HSE12s gives orthorhombic ordered MgSn0.5Ge0.5N2 (space group Pmn21, no. 31) a calculated band gap of 2.9 eV.
DFT (r2SCAN) predicts that SnGe2Pb2 (space group Cm) has a calculated band gap of 0.0 eV.
HSE12 gives tetragonal PbGe7 (space group P-4m2, no. 115) a calculated band gap of 0.0 eV.
DFT (PBEsol) gives tetragonal Mn2AlGe (space group I4mm, no. 107) (+1% uniaxial deformation along [110]) a calculated band gap of 0.0 eV.
As measured, unstrained ZnO (zinc blende, F-43m) has a band gap of 3.27 eV. GW (G₀W₀@r2SCAN) predicts that zinc-blende ZnO (+2.4% uniaxial deformation along [001], cell otherwise fixed) has a calculated band gap of 2.2 eV.
vdW-DF3-opt2 gives triclinic Rb4H4TeS3 (space group P1, no. 1) (in the K4H4TeS3 lattice) a calculated band gap of 1.1 eV.
As measured, HfSe3 (P21/m) has a band gap of 1.02 eV. HSE06+D3(BJ) gives monoclinic HfSe3 (space group P21/m, no. 11) a calculated band gap of 0.6 eV.
DFT (PBEsol) predicts that rhombohedral Pb3MoO6 (space group R-3, no. 148) has a calculated band gap of 1.1 eV.
hybrid DFT (HSE06) predicts that tetragonal ordered Cd0.5Hg0.5S (space group P-4m2, no. 115) (P = 8 GPa) has a calculated band gap of 1.3 eV.
DFT (r2SCAN) gives ZnLi3 (space group I4/mmm) a calculated band gap of 0.0 eV.
DFT (PBEsol) gives rhombohedral ordered In0.75Al0.25P0.75Sb0.25 (space group R3m, no. 160) (in the In3AlAs3Sb lattice) a calculated band gap of 0.0 eV.
DD-PBE0+SOC gives PbB2S3F2 (space group P31m) a calculated band gap of 3.8 eV.
hybrid DFT (HSE06) predicts that tetragonal Co2PtAl3 (space group P4/mmm, no. 123) has a calculated band gap of 0.0 eV.
SOGGA gives tetragonal AlNbO4 (space group I41md, no. 109) a calculated band gap of 2.1 eV.
Experiment gives Cd0.25Zn0.75S (alloy, P63mc) a band gap of 3.2 eV (film, optical absorption). hybrid DFT (HSE06) gives CdZn3S4 (space group P-4m2) (on the lattice of CdZn3Se4) a calculated band gap of 2.3 eV.
hybrid DFT (HSE06) gives BaGa2S2Te2 (space group Cccm) a calculated band gap of 2.2 eV.
HSEsol gives orthorhombic Pd3Cu5 (space group Cmmm, no. 65) (+2.4% uniaxial deformation along [001], cell otherwise fixed) a calculated band gap of 0.0 eV.
r2SCANh predicts that monoclinic Zn3SSeTe (space group Cm, no. 8) has a calculated band gap of 2.2 eV.
WC gives rhombohedral LaIr (space group R-3m, no. 166) a calculated band gap of 0.0 eV.
In experiments on unstrained ZrN (NaCl type, Fm-3m), the band gap is 0 eV (a metal, no gap). hybrid DFT (HSE06) predicts that rock-salt ZrN (-2.4% uniaxial deformation along [001]) has a calculated band gap of 0.0 eV.
hybrid DFT (HSE06) predicts that orthorhombic Hf2NbN (space group Cmmm, no. 65) has a calculated band gap of 0.0 eV.
revM06 gives orthorhombic GaAlBP3 (space group Imm2, no. 44) (in the GaAlBAs3 lattice) a calculated band gap of 3.1 eV.
optB86b-vdW gives orthorhombic TaW2MoSi8 (space group Cmmm, no. 65) a calculated band gap of 0.0 eV.
hybrid DFT (HSE06) gives orthorhombic CaAg3Si2 (space group Cmmm, no. 65) (in the CaAg3Ga2 lattice) a calculated band gap of 0.0 eV.
hybrid DFT (HSE06) gives hexagonal Ti6LiAs2 (space group P-62m, no. 189) a calculated band gap of 0.0 eV.
hybrid DFT (HSE06) predicts that orthorhombic Sn3MgO4 (space group Amm2, no. 38) has a calculated band gap of 1.5 eV.
hybrid DFT (HSE06) gives Lu2B (space group R-3m) (on the lattice of Gd2B) a calculated band gap of 0.0 eV.
In experiments on unstrained HfO2 (phase not stated), the band gap is 5.6 eV. hybrid DFT (HSE06) gives tetragonal HfO2 (space group P42/nmc, no. 137) (+1% uniaxial deformation along [110]) a calculated band gap of 6.3 eV.
HSE12s predicts that L12 Ni3Fe (space group Pm-3m, no. 221) has a calculated band gap of 0.0 eV.
evGW0@r2SCAN predicts that Rb4SeTe (space group R-3m) (-2.4% biaxial strain in the (11-20) plane) has a calculated band gap of 3.6 eV.
hybrid DFT (HSE06) gives monoclinic ordered InSn0.5Ge0.5S2 (space group P2/m, no. 10) a calculated band gap of 0.0 eV.
hybrid DFT (HSE06) predicts that cubic BaSrGa (space group F-43m, no. 216) has a calculated band gap of 0.0 eV.